First-principles data

SrAuZn₃ in No. 107, (100) face, film 6.4 angstroms in thickness by HISS → calculated band gap 0.00 eV
Y₂ZnSnN₄ in No. 6 by N12-SX → calculated band gap 1.20 eV
UBi₂ in No. 129 by rVV10 (remark: not the ground state) → calculated band gap 0.00 eV; vs observed: band gap = 0 eV (a metal, no gap)
Sc₃AuGa₂ in No. 123 by SOGGA → calculated band gap 0.00 eV
Ca₂Ni in No. 62, (010) face, film 7.9 angstroms in thickness by HSE06 hybrid DFT → calculated band gap 0.00 eV
Ga₂BN₃ in No. 38 by mTASK → calculated band gap 3.75 eV
Cd₅OS₄ in No. 119, (100) face, film 4.1 angstroms in thickness by DFT-LDA (remark: doubtful: the cells may differ in a second way, such as a distortion that only some of them made, so their differences needn't come from the stated change) → calculated band gap 1.44 eV
CaO₂, (001) film, roughly 14 Å in thickness, outermost Ca sites occupied by Mg by r2SCAN meta-GGA → calculated band gap 2.06 eV
wurtzite GaP, (112̄0) face, film 7.7 angstroms in thickness by r2SCAN meta-GGA → calculated band gap 2.03 eV; vs observed: GaP (wurtzite, P63mc): band gap = 2.13 eV (nanostructure, 4 K)
ordered SrNiGe₀.₅Si₀.₅ in No. 99 by LAK → calculated band gap 0.00 eV
Ta5Mo in C2/m, (100) surface, 9.8 Å film by HSE06 hybrid DFT → calculated band gap 0.00 eV
Y2Pt4InGa in P-3m1, (10-10) surface, 3.8 Å film by DFT-LDA → calculated band gap 0.00 eV
Pb₄SnSe₄Te in No. 8, (010) face, film 8.7 angstroms in thickness by GGA-PBEsol → calculated band gap 0.77 eV; vs observed: bulk Pb4SnSe4Te (alloy, Fm-3m): band gap = 0.14 eV (300 K, handbook value)
Pb₄SnSe₂Te₃ in No. 12, (010) face, film 6.7 angstroms in thickness by HISS → calculated band gap 0.00 eV
Cs₂Ge₃Te₅ in No. 12, (010) face, film 6.5 angstroms in thickness by DFT-LDA → calculated band gap 0.00 eV
Cs2NaMnH6 in P-3m1 by HSE06 hybrid DFT (remark: doubtful: the k-points may have missed a band edge, or a crossing of bands) → calculated band gap 2.54 eV